{"formula": "ZrIrPdAl", "sg": "F-43m", "xc": "r²SCAN", "V/N [Å^3/atom]": 16.2}
{"formula": "Sc4MgAg2Zn", "sg": "R-3m", "xc": "r²SCAN", "V/N [Å^3/atom]": 20.3}
{"formula": "YCo2Si", "sg": "Cmcm", "xc": "r²SCAN", "V/N [Å^3/atom]": 15.4}
{"formula": "Sc5Mg2Pd2Au", "sg": "No. 127", "xc": "r²SCAN", "V/N [Å^3/atom]": 21.4}
{"formula": "Th2Al2Se", "sg": "No. 166", "xc": "r2SCAN+rVV10", "V/N [Å^3/atom]": 24.8}
{"formula": "MgS", "sg": "No. 186", "xc": "r²SCAN", "V/N [Å^3/atom]": 22.7, "measured": "MgS (Fm-3m): volume = 17.61 Å³/atom (diffraction)"}
{"formula": "AuNb4P2S20", "sg": "No. 15", "xc": "r2SCAN+rVV10", "V/N [Å^3/atom]": 22.4}
{"formula": "Fr2GaAlSe4", "sg": "C2", "xc": "r2SCAN+rVV10", "V/N [Å^3/atom]": 34.5}
{"formula": "BaInAs", "sg": "No. 129", "xc": "r2SCAN+rVV10", "V/N [Å^3/atom]": 34.5}
{"formula": "η-Mo3Co3N", "xc": "r²SCAN", "V/N [Å^3/atom]": 11.9}
{"formula": "Ca2Rh2Al", "sg": "No. 71", "xc": "r²SCAN", "V/N [Å^3/atom]": 20.4}
{"formula": "CaPd2Al4", "sg": "No. 136", "xc": "r²SCAN", "V/N [Å^3/atom]": 17.6}
{"formula": "Ba3Sc2NpO9", "sg": "No. 164", "xc": "r2SCAN+U", "V/N [Å^3/atom]": 14.8}
{"formula": "Cu2GaSe3", "sg": "No. 9", "xc": "r²SCAN", "V/N [Å^3/atom]": 21.3}
{"formula": "ICl5", "sg": "No. 6", "xc": "r2SCAN+rVV10", "V/N [Å^3/atom]": 31.5}
{"formula": "Cs2ZrF6", "sg": "No. 164", "xc": "r²SCAN", "V/N [Å^3/atom]": 19.6, "measured": "volume = 19.81 Å³/atom (diffraction)"}
{"formula": "Mg6PdAu3", "sg": "P21/m", "xc": "r²SCAN", "V/N [Å^3/atom]": 17.8}
{"formula": "ScAg6Zn8", "sg": "R-3", "xc": "r²SCAN", "V/N [Å^3/atom]": 16.6}
{"formula": "RbKSiSe3", "sg": "C2/m", "xc": "r2SCAN+rVV10", "V/N [Å^3/atom]": 31.3}
{"formula": "Sc4CoAu3", "sg": "No. 123", "xc": "r²SCAN", "V/N [Å^3/atom]": 18.5}
{"formula": "C10H10ClNO", "sg": "No. 4", "xc": "r2SCAN+rVV10", "V/N [Å^3/atom]": 9.7, "measured": "volume = 10.04 Å³/atom (150 K, diffraction)"}
{"formula": "Ba3In9Bi2", "sg": "No. 71", "xc": "r²SCAN", "V/N [Å^3/atom]": 31.6}
{"formula": "Ra2LuAsO6", "sg": "Fm-3m", "xc": "r²SCAN", "V/N [Å^3/atom]": 14.0}
{"formula": "TlAsBr4", "sg": "C2/c", "xc": "r2SCAN+rVV10", "V/N [Å^3/atom]": 32.4}
{"formula": "U3Al2Si3", "sg": "No. 108", "xc": "r²SCAN", "V/N [Å^3/atom]": 20.7}
{"formula": "La2Rh4ZnGe3", "sg": "No. 115", "xc": "r²SCAN", "V/N [Å^3/atom]": 18.5}
{"formula": "Cr3MnIr12", "sg": "P4/mmm", "xc": "r²SCAN", "V/N [Å^3/atom]": 13.8}
{"formula": "BaAu2Zn", "sg": "No. 166", "xc": "r²SCAN", "V/N [Å^3/atom]": 25.4}
{"formula": "Pb2P2S6", "sg": "No. 14", "xc": "r²SCAN", "V/N [Å^3/atom]": 23.9}
{"formula": "Zr4Rh3Cu", "sg": "No. 47", "xc": "r²SCAN", "V/N [Å^3/atom]": 17.6}
{"formula": "Rb2TlAcF8", "sg": "No. 10", "xc": "r²SCAN", "V/N [Å^3/atom]": 18.1}
{"formula": "K3CeZr2Se6", "sg": "C2/m", "xc": "r2SCAN+rVV10", "V/N [Å^3/atom]": 27.1}